{"compound": "Ta2NbWSe8", "space_group": "Pmm2", "method": "r2SCAN+rVV10", "atomic volume [Å^3/atom]": 22.0}
{"compound": "HfTi3O8", "space_group": "Immm, No. 71", "method": "HSE", "E_form [eV/atom]": -3.27}
{"compound": "PdCo4", "space_group": "C2/m, No. 12", "method": "EAM (force field)", "G_VRH [GPa]": 53.38, "Young's modulus (Voigt–Reuss–Hill average) [GPa]": 145.3, "Poisson's ratio from the Hill-averaged bulk and shear moduli": 0.361, "speed of sound (longitudinal, polycrystalline) [km s⁻¹]": 5.103, "S-wave velocity of the polycrystalline material [km s⁻¹]": 2.379, "Debye temperature from elastic constants [K]": 347.9}
{"compound": "full-Heusler MnNi2Sb", "observed": "volume 13.50 Å³/atom (diffraction)", "method": "r²SCAN", "atomic volume [Å^3/atom]": 13.7}
{"compound": "K2AgAuS2", "space_group": "P-6m2, No. 187", "system": "P-6m2 ordering, 50% unlike pairs", "method": "HSEsol+SOC", "calculated E_gap [eV]": 0.35}
{"compound": "HgMg2S2Se", "space_group": "R3m", "method": "HSE", "E_form [eV/atom]": -1.09}
{"compound": "LuFe4Zn8", "space_group": "Fmm2, No. 42", "method": "GGA-PBE", "atomic volume [Å^3/atom]": 14.6}
{"compound": "GaAl6N4As3", "space_group": "R3m, No. 160", "method": "LAK", "average DOS within approximately ±0.4 eV of the Fermi level [states/eV per atom]": 0.087}
{"compound": "bilayer strontium ruthenate", "space_group": "I4/mmm, No. 139", "system": "applied [110]–[001] shear of +3.6%", "method": "r²SCAN", "total magnetic moment per atom [Bohr magnetons per atom]": 0.34}
{"compound": "hexagonal lithium antimonide", "system": "under biaxial strain of +3.6% in the (0001) plane", "method": "GGA-PBEsol", "strain energy [meV atom⁻¹]": 12.29, "average in-plane stress (σxx + σyy)/2 (tensile > 0) [GPa]": 2.790}
{"compound": "CaBiSbB2O7", "space_group": "R3, No. 146", "method": "GGA-PBEsol", "electron effective mass m* [mₑ]": 0.56}
{"compound": "Sr3TiFe2O9", "space_group": "P4/mmm, No. 123", "system": "-1.6% uniaxial deformation along [110]", "method": "GGA-PBEsol", "total magnetic moment per atom [Bohr magnetons per atom]": 0.44}
{"compound": "Cs2RbIrO6", "space_group": "Fm-3m, No. 225", "method": "GGA-PBEsol", "atomic volume [Å^3/atom]": 18.9}
{"compound": "SnSi5C2", "space_group": "Pmm2, No. 25", "system": "applied [010]–[100] shear of +1.8%", "method": "HSE", "average DOS within approximately ±0.2 eV of the Fermi level [states/eV per atom]": 0.198}
{"compound": "Zr6CN5", "space_group": "C2/m, No. 12", "system": "+1% uniaxial deformation along [010]", "method": "GGA-PBEsol", "atomic volume [Å^3/atom]": 12.0}
{"compound": "Cu4Zr2Te5S", "space_group": "Cm, No. 8", "method": "HSE", "calculated E_gap [eV]": 0.78}